DFT results

At the r2SCAN level, K<sub>2</sub>TlAlF<sub>6</sub> (No. 148) shows a calculated smallest direct gap of 5.57 eV and a calculated band-gap energy (incl. SOC) of 5.23 eV.

According to HSE06, MgCoMnO<sub>4</sub> (No. 10) has a calculated smallest direct gap of 3.02 eV.

Measurements on SrGa2Te4 (I4/mcm) find a band gap of 0.93 eV (powder, 295 K, diffuse reflectance). According to HSE06, SrGa<sub>2</sub>Te<sub>4</sub> (No. 97) has a calculated smallest direct gap of 1.31 eV, a calculated band-gap energy (incl. SOC) of 0.71 eV and a calculated E<sub>g</sub>^dir (with SOC) of 1.30 eV.

At the HSE06 level, Hg<sub>2</sub>IrF<sub>6</sub> (No. 136) shows a calculated smallest direct gap of 1.92 eV.

According to HSE06, CaSbF<sub>5</sub> (No. 57) has a calculated smallest direct gap of 6.26 eV, a calculated band-gap energy (incl. SOC) of 6.10 eV and a calculated E<sub>g</sub>^dir (with SOC) of 6.21 eV.

At the HSE06 level, Na<sub>2</sub>Ti<sub>2</sub>As<sub>2</sub>O (No. 139) shows a calculated smallest direct gap of 0.49 eV.

At the HSE06 level, TlCu(SeO<sub>4</sub>)(OH) (No. 11) shows a calculated smallest direct gap of 4.06 eV and a calculated band-gap energy (incl. SOC) of 3.83 eV.

At the HSE06 level, TlBiPo<sub>2</sub> (No. 166) shows a calculated smallest direct gap of 0.19 eV and a calculated band-gap energy (incl. SOC) of 0.00 eV.

At the HSE06 level, NaTl<sub>2</sub>AsCl<sub>6</sub> (No. 148) shows a calculated smallest direct gap of 4.17 eV, a calculated band-gap energy (incl. SOC) of 4.03 eV and a calculated E<sub>g</sub>^dir (with SOC) of 4.14 eV.

According to HSE06, ZnV<sub>2</sub>O<sub>4</sub> (No. 8) has a calculated smallest direct gap of 2.91 eV.

At the HSE06 level, SrEu(OH)2Br2 (Cm) shows a calculated smallest direct gap of 2.58 eV.

At the HSE06 level, Rb<sub>2</sub>NaVI<sub>6</sub> (No. 12) shows a calculated smallest direct gap of 1.91 eV and a calculated band-gap energy (incl. SOC) of 1.62 eV.

At the HSE06 level, CoV<sub>2</sub>S<sub>4</sub> (No. 12) shows a calculated smallest direct gap of 1.13 eV.

According to HSE06, Ba<sub>2</sub>CeUO<sub>6</sub> (No. 12) has a calculated smallest direct gap of 2.95 eV.

According to HSE06, Sr<sub>2</sub>SnTe<sub>2</sub>S<sub>2</sub> (No. 11) has a calculated smallest direct gap of 1.21 eV, a calculated band-gap energy (incl. SOC) of 0.86 eV and a calculated E<sub>g</sub>^dir (with SOC) of 1.13 eV.

According to HSE06, CdZr2TeO8 (Cmmm) has a calculated smallest direct gap of 4.01 eV, a calculated band-gap energy (incl. SOC) of 3.80 eV and a calculated E<sub>g</sub>^dir (with SOC) of 4.01 eV.

At the HSE06 level, C10H13Br2N (Fdd2) shows a calculated smallest direct gap of 4.12 eV and a calculated band-gap energy (incl. SOC) of 4.10 eV.

At the HSE06 level, C<sub>3</sub>H<sub>7</sub>CdCl<sub>2</sub>NO<sub>2</sub> (No. 33) shows a calculated smallest direct gap of 5.80 eV and a calculated band-gap energy (incl. SOC) of 5.80 eV.

In experiments on CuGeO3 (dehydrated dioptase type, R-3), the band gap is 3.47 eV (powder, 300 K, UV-VIS reflectance). At the HSE06 level, copper germanate (No. 12) shows a calculated smallest direct gap of 4.10 eV.

At the HSE06 level, LuGaSe<sub>2</sub> (No. 166) shows a calculated smallest direct gap of 1.78 eV and a calculated band-gap energy (incl. SOC) of 0.86 eV.

According to HSE06, RbAg<sub>2</sub>F<sub>7</sub> (No. 15) has a calculated smallest direct gap of 3.04 eV and a calculated band-gap energy (incl. SOC) of 2.96 eV.

According to r2SCAN+U, Tl2Nb6VCl18 (R-3) has a calculated smallest direct gap of 0.98 eV and a calculated band-gap energy (incl. SOC) of 0.89 eV.

According to HSE06, C12H15BrN2O2 (P21/m) has a calculated smallest direct gap of 4.18 eV and a calculated band-gap energy (incl. SOC) of 4.18 eV.

At the HSE06 level, SrSnVO<sub>5</sub> (No. 15) shows a calculated smallest direct gap of 2.86 eV and a calculated band-gap energy (incl. SOC) of 2.77 eV.

At the r2SCAN level, Fr<sub>2</sub>SrTa<sub>2</sub>O<sub>7</sub> (No. 139) shows a calculated smallest direct gap of 3.20 eV, a calculated band-gap energy (incl. SOC) of 2.55 eV and a calculated E<sub>g</sub>^dir (with SOC) of 3.10 eV.

According to r2SCAN+rVV10, CsAt2 (I4/mmm) has a calculated smallest direct gap of 1.57 eV, a calculated band-gap energy (incl. SOC) of 0.99 eV and a calculated E<sub>g</sub>^dir (with SOC) of 0.99 eV.

According to HSE06, C<sub>7</sub>H<sub>9</sub>N (No. 43) has a calculated smallest direct gap of 5.25 eV and a calculated band-gap energy (incl. SOC) of 5.24 eV.

According to HSE06, CsGeVI<sub>6</sub> (No. 5) has a calculated smallest direct gap of 0.66 eV and a calculated band-gap energy (incl. SOC) of 0.50 eV.

When Li2SrSnS4 (I-42m) is measured, the band gap is 3.1 eV (powder, optical absorption edge). At the HSE06 level, Li2SrSnS4 (I-42m) shows a calculated smallest direct gap of 3.66 eV, a calculated band-gap energy (incl. SOC) of 3.64 eV and a calculated E<sub>g</sub>^dir (with SOC) of 3.66 eV.

At the HSE06 level, BWO (No. 136) shows a calculated smallest direct gap of 2.73 eV, a calculated band-gap energy (incl. SOC) of 2.02 eV and a calculated E<sub>g</sub>^dir (with SOC) of 2.34 eV.

At the HSE06 level, Cs2Na2CeO4 (C2/m) shows a calculated smallest direct gap of 4.14 eV and a calculated band-gap energy (incl. SOC) of 4.02 eV.

At the HSE06 level, NaBi<sub>2</sub>MnO<sub>6</sub> (No. 146) shows a calculated smallest direct gap of 1.41 eV and a calculated band-gap energy (incl. SOC) of 1.25 eV.